Calculated properties

Task: estimate the SevenNet-l3i5 (machine-learned potential) result for GaAlAsSb(010) [No. 25] (14.6 Å film).
Answer: γ_surf 0.48 J/m2

Task: estimate the PBEsol+DMFT result for MnNiSn [P63/mmc].
Answer: calculated E_gap 0.00 eV

Task: estimate the r2SCAN result for KLiZnTe2 [No. 119].
Answer: calculated widest gap in the density of states around EF 2.030 eV and calculated ε(lowest unoccupied) − ε(highest occupied) 2.030 eV

Q: What does r2SCAN give for a Mn-on-Cu substitution (site 2 of 2) in Rb2Cu2TiTe4 [No. 21] (1 in 8)?
A: The energy of substitution is -0.16 eV.

Task: estimate the r2SCAN result for neutral antisite Ba on the In sublattice (next to 2 Ag and 3 In) in BaAgIn6 [No. 123] (32-atom cell, from the pure elements).
Answer: energy of formation 0.83 eV

Task: estimate the r2SCAN result for HfTa4Si3(101) [No. 140] (11.3 Å film).
Answer: near-Fermi-level density of states (DOS, window half-width ≈ 0.2 eV) 0.585 states/eV per atom

Q: What does PET-OMat-S (machine-learned potential) give for Cr2Ga2Se3S3 [No. 8] (remark: doubtful: it includes the strain energy of another functional's geometry)?
A: The E_f is -0.61 eV/atom.

Task: estimate the r2SCAN result for CsAgO [I4/mmm].
Answer: cell volume per atom 27.2 Å3/atom
In the lab, it shows a volume of 26.96 Å³/atom (diffraction).

Task: estimate the MACE-MPA-0 (machine-learned potential) result for a neutral In-on-Cu antisite in AgCu4In [F-43m] (24-atom cell, from the pure elements).
Answer: energy of formation 0.40 eV

Q: What does SOGGA11 give for an Au-on-Ag substitution (next to 8 Ag, 2 In and 2 Sb) in Ag6InSb [No. 123] (1 in 24) (remark: doubtful: it includes the strain energy of another functional's geometry)?
A: The energy of substitution is -0.12 eV.

Q: What does r²SCAN+SOC give for a neutral Se vacancy in Ti3PtSe6 [No. 148] (30-atom cell)?
A: The near-Fermi-level density of states (DOS, window half-width ≈ 0.4 eV) is 0.560 states/eV per atom.

Task: estimate the PBEsol result for CoPd2PtSe6 [No. 148].
Answer: bulk modulus B 81 GPa

Q: What does SevenNet-0+D3(BJ) (machine-learned potential) give for K3Ag3SbAs [R3m]?
A: The cell volume per atom is 28.1 Å3/atom.

Q: What does r²SCAN-L give for Hf2TiSe3Te3 [No. 156] (remark: doubtful)?
A: The near-Fermi-level density of states (DOS, window half-width ≈ 0.4 eV) is 0.261 states/eV per atom.

Q: What does PET-OMat-S (machine-learned potential) give for Nb3Al2C [P4132]?
A: The E_f is -0.46 eV/atom.

Q: What does optB88-vdW give for the (100) surface of SrFeB [P4/nmm] (3.7 Å film) (remark: doubtful)?
A: The magnetization M is 0.00 μ_B/atom.